DFT-r2SCAN predicts that ordered TlBr0.5Cl0.5 (space group R-3m) has a high-frequency dielectric constant ε_∞ (r2SCAN) of 4.30.
r²SCAN+U+rVV10 predicts that FeF4 (space group Fdd2) has a heat of formation of -2.1 eV/atom.
r²SCAN+rVV10 predicts that KNiBr3 (space group Pnma) has a density of 4.36 g/cm^3, a signed distance to the hull of all other phases (positive above) of 9 meV per atom and a cohesion energy of 3.26 eV/atom.
r²SCAN+rVV10 gives ZrPdSb (space group Pnma) a density of 9.07 g/cm^3, a signed distance to the hull of all other phases (positive above) of 7 meV per atom, a cohesion energy of 5.23 eV/atom and a DOS(E_F) of 0.40 per eV per atom.
r²SCAN+rVV10 predicts that PdPtI4 (space group P-1) has a theoretical band gap of 0.7 eV.
DFT-r2SCAN gives CuPtO2 (space group I4_122) an atomic volume of 12 Å³/atom.
r²SCAN+rVV10 predicts that TlBiCu2O4 (space group Imm2) has a largest atom-resolved magnetic moment of 0.55 μB, a J_s of 0.00 T and an energy gain of the FM state over the most stable alternative spin configuration of -71 meV per magnetic atom.
r²SCAN+D4 gives SbTe4SI3 (space group P21/m) a magnetic moment per atom of 0.0 μ_B/atom.
r²SCAN+rVV10 gives TaNiAl (space group Cmcm) (spin polarization neglected) a density of 10.75 g/cm^3, a cohesion energy of 6.14 eV/atom and a DOS(E_F) of 0.742 per eV per atom.
DFT-HSE06 gives Ba2SrMoO6 (space group R3) a theoretical band gap of 4.0 eV.
Measurements on Y2O3 (Ia-3) find a band gap of 5.6 eV (approximate value). DFT-r2SCAN gives Gd2S3-type Y2O3 (space group Pnma) a theoretical band gap of 3.3 eV.
Experimentally, La2NiO4 (Cmce) has an optical gap of 4.0 eV (for charge-transfer excitations, at an unstated temperature). PBEsol+DMFT at 600 K, paramagnetic gives La2NiO4 (space group Cmce) (double counting: following, kelvin: 600) a gap in the paramagnetic DMFT spectral function of 1.9 eV, a largest long-lived local moment of the paramagnet along a single axis from dynamical mean-field theory of 1.8 μB and a max. local √⟨m_z²⟩ (DMFT) of 1.89 μB.
DFT-HSE06 predicts that CsNaS (space group P2_13) has a theoretical minimum direct band gap of 3.21 eV.
DFT-HSE06 predicts that chalcopyrite CuAlSe2 (space group I-42d) has a heat of formation of -0.8 eV/atom.
DFT-r2SCAN gives Na2BeSiO4 (space group Pmn21) a density of 2.85 g/cm^3, a signed distance to the hull of all other phases (positive above) of 93 meV per atom and a cohesion energy of 5.33 eV/atom.
DFT-r2SCAN gives YbLu2O4 (space group Cmcm) an atomic volume of 13 Å³/atom.
r²SCAN+rVV10 predicts that BiAs3 (space group R-3m) has an atomic volume of 26 Å³/atom.
DFT-r2SCAN gives Ba2VWO6 (space group Fm-3m) a J_s of 0.00 T.
DFT-PBE predicts that Hg2Ti5O12 (space group C2) has an atomic volume of 57 Å³/atom.
In the lab, Na2O (Fm-3m) shows a volume of 14.25 Å³/atom (diffraction). DFT-r2SCAN gives Na2O (space group Pnma) an atomic volume of 13 Å³/atom.
DFT-r2SCAN predicts that BeGeN2 (space group P4_12_12) has a density of 4.75 g/cm^3, a signed distance to the hull of all other phases (positive above) of 49 meV per atom and a cohesion energy of 5.03 eV/atom.
DFT-r2SCAN gives RbAuCl2 (space group Pa-3) a heat of formation of -1.3 eV/atom.
DFT-HSE06 gives RbSeBr3 (space group P21/m) a theoretical band gap of 2.6 eV.
DFT-r2SCAN predicts that WFeAl4 (space group F222) has a signed distance to the hull of all other phases (positive above) of 101 meV per atom and a DOS(E_F) of 0.27 per eV per atom.
DFT-r2SCAN gives LuCoAl (space group Pnma) a density of 8.68 g/cm^3, a signed distance to the hull of all other phases (positive above) of 13 meV per atom, a cohesion energy of 4.62 eV/atom and a DOS(E_F) of 0.55 per eV per atom.
DFT-HSE06 gives Li3PS4 (space group Pmn21) a theoretical band gap of 3.9 eV.
DFT-r2SCAN gives CrSeCl (space group R3m) an atomic volume of 22 Å³/atom.
DFT-HSE06 predicts that Na5InO4 (space group P-4m2) has a theoretical minimum direct band gap of 3.22 eV.
r²SCAN+rVV10 predicts that KMgInSb2 (space group Cmme) has a density of 4.33 g/cm^3 and a cohesion energy of 2.68 eV/atom.
r²SCAN+rVV10 predicts that CsGaI4 (space group F-43m) has a magnetic moment per atom of 0.0 μ_B/atom.
r²SCAN+rVV10 gives Cr3TeI3Br4 (space group P3m1) a heat of formation of -0.8 eV/atom.
r²SCAN+rVV10 predicts that Na3Mn4AgBi4 (space group I4mm) has a heat of formation of -0.2 eV/atom.